formula & symmetry & system & method & remark & result & experimental value \\
\hline
Bi2O2Se & I4/mmm, no. 139 & In substitutional on Bi, dopant: In, 10% & WC & - & calculated maximum gap around the Fermi energy 0.600 eV; calculated energy gap between occupied and unoccupied states 0.600 eV & - \\
ordered Cd0.125Zn0.875O & Amm2, no. 38 & Al substitutional on Zn (site 1 of 4), sublattice concentration 1/14 & DFT-PBEsol & - & calculated maximum gap around the Fermi energy 0.568 eV; calculated energy gap between occupied and unoccupied states 0.000 eV & - \\
InGa4Al2As7 & R3m, no. 160 & - & DFT-HSE06 & - & calculated maximum gap around the Fermi energy 1.026 eV; calculated energy gap between occupied and unoccupied states 1.026 eV & - \\
2H-SnS2 & - & Ni substitutional on Sn, sublattice concentration 1/9 & HLE16 & - & calculated maximum gap around the Fermi energy 0.940 eV; calculated energy gap between occupied and unoccupied states 0.940 eV & undoped SnS2 (hexagonal, P-3m1): band gap 2.3 eV \\
wurtzite-stannite MgCu2SiSe4 & - & Sb substitutional on Se (site 1 of 3), sublattice concentration 1/16 & DFT-HSE06 & - & calculated maximum gap around the Fermi energy 0.824 eV; calculated energy gap between occupied and unoccupied states 0.566 eV; net magnetic moment of the simulation cell (spin only) 1 Bohr magnetons; largest atomic spin magnetic moment 0.220 Bohr magnetons & - \\
K4CdCl6 & R-3c, no. 167 & neutral Cl vacancy defect, 44 atoms/cell & DFT-PBEsol & - & calculated maximum gap around the Fermi energy 2.824 eV; calculated energy gap between occupied and unoccupied states 0.490 eV & - \\
Ba3SrNb2O9 & P-3m1, no. 164 & Lu substitutional on Ba (12-fold site), sublattice concentration 1/9 & DFT-HSE06 & - & calculated maximum gap around the Fermi energy 4.175 eV; calculated energy gap between occupied and unoccupied states 0.000 eV & - \\
orthorhombic KNbO3 & - & - & TPSSh & - & calculated maximum gap around the Fermi energy 2.974 eV; calculated energy gap between occupied and unoccupied states 2.974 eV & - \\
rutile SnO2 & - & - & EV93 & - & calculated maximum gap around the Fermi energy 1.593 eV; calculated energy gap between occupied and unoccupied states 1.593 eV & band gap 3.6 eV (bulk) \\
CaAl2O4 & P2_1/m, no. 11 & H substitutional on O (site 3 of 4), dopant: H, 6.25% & DD-RSH-CAM & - & calculated maximum gap around the Fermi energy 6.223 eV; net magnetic moment of the simulation cell (spin only) 1 Bohr magnetons; largest atomic spin magnetic moment 0.072 Bohr magnetons & - \\
h-BaTiO3 & - & Zr substitutional on Ti (site 1 of 2), sublattice concentration 1/6 & DFT-r2SCAN & - & calculated maximum gap around the Fermi energy 2.359 eV; calculated energy gap between occupied and unoccupied states 2.359 eV & undoped BaTiO3 (P4mm): band gap 3.2 eV \\
CuBC4N4 & P-43m, no. 215 & Co substitutional on Cu, sublattice concentration 1/4 & DFT-PBEsol & doubtful & calculated maximum gap around the Fermi energy 1.825 eV & - \\
SnSb2Te4 & R-3m, no. 166 & Mn substitutional on Sb, sublattice concentration 1/8 & DFT-r2SCAN & doubtful: the moment doesn't fit the electron count, so bands are partly filled on this k-mesh & calculated maximum gap around the Fermi energy 0.521 eV; calculated energy gap between occupied and unoccupied states 0.000 eV & - \\
ordered In0.75Ga0.25As0.75Sb0.25 & Amm2, no. 38 & - & DFT-HSE06 & - & calculated maximum gap around the Fermi energy 0.361 eV; calculated energy gap between occupied and unoccupied states 0.361 eV & - \\
Ba2LaFeO6 & Fm-3m, no. 225 & neutral O vacancy defect, 30 atoms/cell & DFT-HSE06 & not the ground state & calculated maximum gap around the Fermi energy 1.013 eV; calculated energy gap between occupied and unoccupied states 0.000 eV; net magnetic moment of the simulation cell (spin only) 9 Bohr magnetons; largest atomic spin magnetic moment 3.410 Bohr magnetons & - \\
In4Ga4SSe7 & P1 & neutral Se vacancy (site 7 of 7), 32-atom cell & HSE06+D3(BJ) & - & calculated maximum gap around the Fermi energy 0.972 eV; calculated energy gap between occupied and unoccupied states 0.972 eV & - \\
ordered In0.375Ga0.25Al0.375P & Cm, no. 8 & Cd substitutional on In (site 2 of 3), sublattice concentration 1/6 & SCAN & - & calculated maximum gap around the Fermi energy 1.447 eV; calculated energy gap between occupied and unoccupied states 0.000 eV & - \\
SrMg2H6 & P-31m & Au substituting for Mg, 1 in 6 & AM05 & - & calculated maximum gap around the Fermi energy 1.086 eV; calculated energy gap between occupied and unoccupied states 0.000 eV & - \\
YHBr2 & R3m, no. 160 & neutral H vacancy defect, 28 atoms/cell & PBE0 & - & calculated maximum gap around the Fermi energy 2.605 eV; calculated energy gap between occupied and unoccupied states 2.153 eV; net magnetic moment of the simulation cell (spin only) 1 Bohr magnetons; largest atomic spin magnetic moment 0.174 Bohr magnetons & - \\
ordered In0.5Ga0.5Se0.25Te0.75 & P3m1, no. 156 & neutral In-on-Ga antisite (next to 1 In and 3 Se), 32 atoms/cell & HSE06+D3(BJ) & - & calculated maximum gap around the Fermi energy 0.368 eV; calculated energy gap between occupied and unoccupied states 0.368 eV & - \\
CsCuCdSe2 & C2/m, no. 12 & neutral Cs vacancy defect, 30 atoms/cell & DFT-PBEsol & - & calculated maximum gap around the Fermi energy 1.568 eV; calculated energy gap between occupied and unoccupied states 0.000 eV & - \\
SrCdSbBr & R-3m, no. 166 & neutral H interstitial, 32 atoms/cell & mTASK & - & calculated maximum gap around the Fermi energy 0.778 eV; calculated energy gap between occupied and unoccupied states 0.778 eV & - \\
YbBO3 & R-3c, no. 167 & neutral Yb vacancy defect, 40 atoms/cell & DFT-HSE06 & 4f levels left out; 4f moments left out & calculated maximum gap around the Fermi energy 5.902 eV; calculated energy gap between occupied and unoccupied states 0.000 eV; net magnetic moment of the simulation cell (spin only) 3 Bohr magnetons; largest atomic spin magnetic moment 0.349 Bohr magnetons & - \\
monoclinic InTaO4 & - & Zn substitutional on In, dopant: Zn, 25% & DFT-r2SCAN & - & calculated maximum gap around the Fermi energy 4.221 eV; calculated energy gap between occupied and unoccupied states 0.000 eV & - \\